Calculated properties

Sb [No. 221] by DFT-r2SCAN → lattice parameter a 3.094 Å, density ρ 6.827 g cm⁻³, average nearest-neighbor distance 3.094 Å; vs expt.: a = 3.16 Å (diffraction); Sb (alpha (grey), rhombohedral, R-3m): density 6.68 g/cm³ (298 K)